How well do first-principles methods describe Dy3NiGaS7 (P63)?

Lattice constant c
- calculated, DFT (PBE): 6.173 Å
- expt.: 6.078 Å (powder XRD)

Lattice constant a
- calculated, DFT (PBE): 9.558 Å
- expt.: 9.523 Å (powder XRD)